First-principles data

TlTi2OTe2 [P4/mmm] by DFT (r2SCAN) → volume per atom 24 Å3/atom
InTh₄Te₃ [Im-3m, #229] by r2SCAN+rVV10 → volume per atom 29 Å3/atom
ScMo3 [P4/nmm] by DFT (r2SCAN) → volume per atom 18 Å3/atom
KBa₅BiZn₃Ge₅O₂₁ [P2, #3] by DFT (r2SCAN) → volume per atom 17 Å3/atom
Mn2CoAl [F-43m] by DFT (r2SCAN) → volume per atom 12 Å3/atom
Cd6Zn(SH)S6Cl [Pmn21] by r2SCAN+rVV10 → volume per atom 23 Å3/atom
Sn(PO₄)(OH)·H₂O [P2₁/c, #14] by DFT (r2SCAN) → volume per atom 11 Å3/atom
Li₂Bi₄Te [R-3m, #166] by r2SCAN+D4 → volume per atom 31 Å3/atom
Mn₂GeC [P6₃/mmc, #194] by DFT (r2SCAN) → volume per atom 11 Å3/atom
Hg(HF)₂(OH)F [P2₁/m, #11] by r2SCAN+rVV10 → volume per atom 10 Å3/atom
VTeO₄Cl [P2₁, #4] by r2SCAN+D4 → volume per atom 16 Å3/atom
ScOI [Pmmn, #59] by rev-vdW-DF2 → volume per atom 23 Å3/atom
Zr₄V₂W₃Re₃ [R-3m, #166] by DFT (r2SCAN) → volume per atom 18 Å3/atom
IrAg₅₃Au₆Zn₂₀ [R3m, #160] by DFT (r2SCAN) → volume per atom 16 Å3/atom
chalcopyrite BeSiP₂ by DFT (r2SCAN) → volume per atom 17 Å3/atom
TlAgI₂ [I4/mcm, #140] by r2SCAN+rVV10 → volume per atom 33 Å3/atom; vs measured: volume 33.30 Å³/atom (diffraction)
Ga₁₄O₂₀S [P-1, #2] by DFT (r2SCAN) → volume per atom 11 Å3/atom
Sc₃CO₂ [P6₃/mmc, #194] by DFT (r2SCAN) → volume per atom 12 Å3/atom
Ta₂CTe₂ [P6₃mc, #186] by rev-vdW-DF2 → volume per atom 20 Å3/atom
Sc₃Ag₂Zn₂ [C2/m, #12] by DFT (r2SCAN) → volume per atom 19 Å3/atom
RbNaCuP [Pmmn, #59] by DFT (r2SCAN) → volume per atom 25 Å3/atom
Ba3Y2Zr2Si16N28 [P3m1] by DFT (r2SCAN) → volume per atom 12 Å3/atom
MgF₂ [P-31m, #162] by DFT (r2SCAN) → volume per atom 11 Å3/atom; vs measured: MgF2 (P42/mnm): volume 10.87 Å³/atom (diffraction)
La₂Zn₄ThO₄S₅ [I-4m2, #119] by DFT (r2SCAN) → volume per atom 20 Å3/atom